DFT results

BiSbSc₂ in P6₃/mmc, 1 GPa by DFT-HSE06 -> electronic DOS in a window of about ±0.2 eV centered on the Fermi energy 0.144 states/eV per atom
MoP₄Re₂Ta in P3m1 by LDA (VWN) -> electronic DOS in a window of about ±0.2 eV centered on the Fermi energy 0.547 states/eV per atom
Cu₂NiPt in I4/mmm by DFT-PBEsol -> electronic DOS in a window of about ±0.2 eV centered on the Fermi energy 1.292 states/eV per atom, G_VRH 61.64 GPa, Young's modulus (Voigt–Reuss–Hill average) 168.7 GPa, Drude ħω_p (rms average over x, y and z) 5.907 eV, ab-plane unscreened plasma frequency 6.218 eV, Drude plasma energy ħω_p along the c axis 5.232 eV
FeNbTi in Imma by PBEsol+SOC -> electronic DOS in a window of about ±0.2 eV centered on the Fermi energy 0.951 states/eV per atom
Ag6Ga in C2/m by DFT (LDA) -> electronic DOS in a window of about ±0.2 eV centered on the Fermi energy 0.283 states/eV per atom
AgTiZn₂ in Fm3̄m, with the lattice vectors of ZrAgZn₂ by DFT-HSE06 -> electronic DOS in a window of about ±0.2 eV centered on the Fermi energy 0.502 states/eV per atom, average vF 4.584 10⁵ m/s
AlCaGa₂ in Cmcm by WC -> electronic DOS in a window of about ±0.2 eV centered on the Fermi energy 0.384 states/eV per atom
CTa₂Zr in P6₃/mmc, with the lattice vectors of ZrW₂C by DFT (LDA) -> electronic DOS in a window of about ±0.2 eV centered on the Fermi energy 0.877 states/eV per atom
CuHfPt₂ in I4/mmm by DFT-HSE06 -> electronic DOS in a window of about ±0.2 eV centered on the Fermi energy 0.298 states/eV per atom, average vF 7.077 10⁵ m/s
AgHfPdSn in F4̄3m, with the lattice vectors of HfPdAgAl by LAK -> electronic DOS in a window of about ±0.2 eV centered on the Fermi energy 0.311 states/eV per atom, average vF 7.558 10⁵ m/s
CdSn₃Sr₂ in Cm by BEEF-vdW -> electronic DOS in a window of about ±0.2 eV centered on the Fermi energy 0.374 states/eV per atom
AuHfNi₄ in F4̄3m by DFT-HSE06 -> electronic DOS in a window of about ±0.2 eV centered on the Fermi energy 0.420 states/eV per atom
AlMg₂Zr₂ in I4/mmm by OFR2 -> electronic DOS in a window of about ±0.2 eV centered on the Fermi energy 0.631 states/eV per atom
Ag₄Cd in Immm by DFT-HSE06 -> electronic DOS in a window of about ±0.2 eV centered on the Fermi energy 0.230 states/eV per atom
PtPd2 in P-3m1 by DFT-PBEsol -> electronic DOS in a window of about ±0.2 eV centered on the Fermi energy 1.944 states/eV per atom, average vF 3.065 10⁵ m/s
δ-hafnium(III) nitride, under uniaxial strain of -0.8% in the [111] direction by DFT-r2SCAN -> electronic DOS in a window of about ±0.2 eV centered on the Fermi energy 0.294 states/eV per atom, average vF 11.14 10⁵ m/s, Drude ħω_p (rms average over x, y and z) 9.326 eV, ab-plane unscreened plasma frequency 9.345 eV, Drude plasma energy ħω_p along the c axis 9.287 eV, direction-averaged ρλ 6.592 10⁻¹⁶ Ω m²; vs observed: HfN (Fm-3m): plasma energy 8.09 eV (film, 295 K, Drude-Lorentz fit to published optical spectra), plasma energy 7.3 eV (film, 295 K, Drude-Lorentz fit to published optical spectra)
Au₄PdSn in C2/m by DFT-r2SCAN -> electronic DOS in a window of about ±0.2 eV centered on the Fermi energy 0.319 states/eV per atom
Ge₂Sn in I4̄m2 by DFT-PBEsol -> electronic DOS in a window of about ±0.2 eV centered on the Fermi energy 0.069 states/eV per atom
As₂Ni₂Sr in I4/mmm, +1.5% (100) biaxial strain by DFT-PBEsol -> electronic DOS in a window of about ±0.2 eV centered on the Fermi energy 0.584 states/eV per atom, E_strained − E_unstrained 4.033 meV atom⁻¹, mean biaxial stress (tension positive) 2.287 GPa
NaTe₂Tl in R3̄m by BEEF-vdW -> electronic DOS in a window of about ±0.2 eV centered on the Fermi energy 0.624 states/eV per atom, average vF 3.028 10⁵ m/s
Au₂NiSc₃ in P4/mmm by DFT-PBEsol -> electronic DOS in a window of about ±0.2 eV centered on the Fermi energy 0.781 states/eV per atom, Drude ħω_p (rms average over x, y and z) 5.412 eV, ab-plane unscreened plasma frequency 5.749 eV, direction-averaged ρλ 9.277 10⁻¹⁶ Ω m², ρ0λ within the basal plane 8.621 10⁻¹⁶ Ω m², c-axis resistivity scaling figure of merit (ρ0λ) 10.94 10⁻¹⁶ Ω m²
CuMo₃ in Pm3̄n by DFT-HSE06 -> electronic DOS in a window of about ±0.2 eV centered on the Fermi energy 0.693 states/eV per atom, G_VRH 49.59 GPa, Young's modulus (Voigt–Reuss–Hill average) 139.7 GPa, stiffness matrix element C11 468.9 GPa, stiffness matrix element C12 145.3 GPa, stiffness matrix element C44 15.93 GPa
Pt₂Ta₅V in P4̄m2 by DFT-PBEsol -> electronic DOS in a window of about ±0.2 eV centered on the Fermi energy 1.189 states/eV per atom, spin polarisation near the Fermi level 8.63 %, G_VRH 105.5 GPa, Young's modulus (Voigt–Reuss–Hill average) 275.9 GPa, stiffness matrix element C11 456.7 GPa, stiffness matrix element C12 132.4 GPa
ruthenium monoboride in I4₁md by r2SCAN+D3(BJ)-ATM -> electronic DOS in a window of about ±0.2 eV centered on the Fermi energy 0.604 states/eV per atom, average vF 3.294 10⁵ m/s, Drude ħω_p (rms average over x, y and z) 4.722 eV, ab-plane unscreened plasma frequency 5.146 eV, Drude plasma energy ħω_p along the c axis 3.732 eV, direction-averaged ρλ 9.842 10⁻¹⁶ Ω m²